Calculated properties

- Sr2Bi2O5 in Pnma, on the r2SCAN structure: B3LYP computed least direct gap 3.73 eV
- TlSe-type TlS, on the r2SCAN+rVV10 structure: DD-RSH-CAM with spin-orbit coupling computed least direct gap 1.33 eV [experiment: TlS (α-NaFeO2 type, R-3m): optical gap = 1.0 eV (normal conditions, approximate, optical absorption)]
- NaCl-type KBr: PBE0 computed least direct gap 6.24 eV [experiment: band gap = 7.5 eV (rock-salt, approximate)]
- M'-type YTaO4, on the r2SCAN structure: evGW0 computed least direct gap 7.02 eV [experiment: YTaO4 (C2/c): optical gap = 5.0 eV (single crystal, absorption edge from Tauc plots of polarized transmittance)]
- K2CuNbS4 in Fddd, on the r2SCAN+rVV10 structure: LC-ωPBE computed least direct gap 8.03 eV
- Ba2GaSe4 in P21/c, on the r2SCAN+rVV10 structure: LC-ωPBE computed least direct gap 6.71 eV [experiment: band gap = 1.63 eV (UV/vis/NIR diffuse reflectance)]
- hexagonal LaBr3: PBEsol computed least direct gap 3.14 eV [experiment: band gap = 5.9 eV]
- green phase BaHo2CuO5: r2SCAN0 (remark: 4f levels left out) computed least direct gap 5.27 eV
- Sr3Cu2Sc2O5S2 in #139: vdW-DF2 computed least direct gap 1.44 eV [experiment: optical gap = 3.1 eV (polycrystal, direct, bulk sample)]
- CsCdAuS2 in #67: BEEF-vdW computed least direct gap 2.48 eV
- cadmoselite (CdSe), on the r2SCAN+rVV10 structure: HSE06 with spin-orbit coupling computed least direct gap 1.45 eV [experiment: band gap = 1.73 eV (wurtzite)]
- rock-salt LiBr in Fm-3m, on the r2SCAN structure: HSE06 with spin-orbit coupling computed least direct gap 6.02 eV [experiment: band gap = 7.95 eV (NaCl structure)]
- full-Heusler Ru2TiSi: HSEsol computed least direct gap 1.29 eV
- tetragonal Na3SbS4: PBE0 computed least direct gap 3.88 eV
- Tl2SnS3 in #12: r2SCAN0 computed least direct gap 2.56 eV [experiment: band gap = 1.44 eV (monoclinic)]
- HgSO4 in #31: BEEF-vdW computed least direct gap 1.60 eV
- CsGeI3 in #160: HSEsol computed least direct gap 1.03 eV [experiment: band gap = 1.6 eV]
- chalcopyrite CdSiAs2 in #122, on the r2SCAN structure: DD-RSH-CAM with spin-orbit coupling computed least direct gap 1.46 eV [experiment: band gap = 1.6 eV]
- sulvanite Cu3NbS4 in #215: r2SCAN computed least direct gap 2.27 eV
- MnI2 in #164, on the r2SCAN+U+rVV10 structure: HSE06 computed least direct gap 3.52 eV [experiment: MnI2 (P-3m1): band gap = 4.4 eV (film, 1 layer, scanning tunnelling microscopy and spectroscopy)]
- rock-salt RbI: HSE06 computed least direct gap 4.79 eV [experiment: band gap = 6.2 eV (at an uncertain temperature)]
- yttrium gallium garnet (Y3Ga5O12), on the r2SCAN structure: G0W0@PBE computed least direct gap 5.70 eV [experiment: optical gap = 5.5 eV (295 K, absorption onset)]
- BiTaO4 in #52: HSE06 computed least direct gap 4.54 eV [experiment: BiTaO4 (P-1): band gap = 3.06 eV (powder, UV-vis diffuse reflectance)]
- chernovite (YAsO4), on the r2SCAN structure: G0W0@PBE computed least direct gap 6.81 eV